DFT results

(2 1 0)-oriented AlNaGeO₄ surface (space group Pna2₁); r2SCAN; surface formation energy: 1.14 J/m^2
zirconium tungstate (space group P2₁/m); G0W0 with spin-orbit coupling; calculated band gap Eg: 3.11 eV; vs lab value: ZrW2O8 (P213): band gap = 4.0 eV
MoTa₂S₆ (space group P6₃/mcm); r2SCAN; incompressibility: 41 GPa
ZnZrSe3 (space group P-3m1); evGW0 from r2SCAN; evGW0 direct band gap: 2.36 eV
(0 0 1)-oriented Ru₂BaP₂ surface (space group I4/mmm), slab: large; the study of adsorption in BEEF-vdW (on RPBE's structures); BEEF-vdW ensemble uncertainty in the H adsorption energy: 0.07 eV; BEEF-vdW ensemble uncertainty in the S adsorption energy: 0.15 eV; BEEF-vdW error estimate for the adsorption energy of hydrogen relative to that of sulfur: 0.19 eV
IrOs2O6 (space group Pnnm), neutral O vacancy; r2SCAN; M_tot(with vacancy) − M_tot(pristine): 0.40 μB
CaFe2O4-type La₂BaO₄; HSE06; total magnetic moment per atom: 0.00 Bohr magnetons per atom
Rb10K9In(N3)20 (space group P1); r2SCAN+rVV10; total magnetic moment per atom: 0.00 Bohr magnetons per atom
gallium(III) telluride (space group P6₁); r2SCAN+rVV10; incompressibility: 30 GPa
In₂TeSe (space group R3m); HSE06; calculated minimum direct band gap: 0.94 eV; calculated E_gap with SO coupling: 0.85 eV
IrTi₂O₆ (space group P4₂/mnm), V_O⁰; r2SCAN with the RPA's correction; V_O formation energy (RPA-corrected): 2.99 eV
Re₅In₃Rb₂O₂₀ (space group C2/c); r2SCAN; E_f: -1.77 eV per atom
NaLiO (space group P4/nmm), gap: HSE06, wavelength: 589, thickness: 500; r2SCAN with independent particles and HSE06's gap, at 589 nm; refractive index n at 589 nm (below the direct band gap): 1.64; double refraction at 589 nm (if that is longer than the direct-gap wavelength): 0.030
(1 1 2)-oriented SnNiLi surface (space group Pnma), no spin; r2SCAN; surface formation energy: 0.98 J/m^2
LiCrTe2 (space group R-3m); r2SCAN+rVV10; shear elastic modulus: 27 GPa; modulus of elasticity: 67 GPa
ZnBeTe2 (space group R3m), (11-20) surface; r2SCAN; surface formation energy: 0.32 J/m^2
pyrite-type platinum diarsenide; rev-vdW-DF2; calculated band gap Eg: 0.07 eV; vs lab value: band gap = 0.8 eV (polycrystal, thermal gap, approximate, sintered sample, from 700-1000 K data, resistivity vs temperature)
SiO2 (space group I4/mmm); r2SCAN; total magnetic moment per atom: 0.00 Bohr magnetons per atom
(0 1 0)-oriented Fe₇CoSi₄O₁₆ surface (space group Pc), on: cation; r2SCAN+U; E_ads(H₂O) on a metal or metalloid ion: -1.11 eV; E_ads(NH₃) on a metal or metalloid ion: -1.42 eV; cation-site adsorption energy of H₂O relative to that of NH₃: 0.32 eV
CaLaCo2Al4 (space group P21/m); r2SCAN; ρ: 4.47 g/cm^3; cohesive energy Ec: 4.10 eV per atom; D(EF): 0.454 per eV per atom
TiHfC₂ (space group R3̄m); PBEsol; ρ: 9.38 g/cm^3; energy above the convex hull of competing phases: 46 meV atom⁻¹; D(EF): 0.15 per eV per atom
Cu3As (space group I-43d); r2SCAN; ρ: 8.04 g/cm^3; energy above the convex hull of competing phases: 7 meV atom⁻¹; cohesive energy Ec: 3.63 eV per atom; D(EF): 0.20 per eV per atom; vs lab value: density = 7.95 g/cm³ (domeykite, calculated from cell, X-ray)
Ti2Fe3Zn (space group P-3m1); r2SCAN; maximum magnetic moment on an individual atom: 2.48 μB; magnetisation μ0M: 0.58 T; magnitude of the spin polarisation of the Fermi-level density of states: 25 %
Ba2GaGeN (space group P21/m); r2SCAN+rVV10; incompressibility: 46 GPa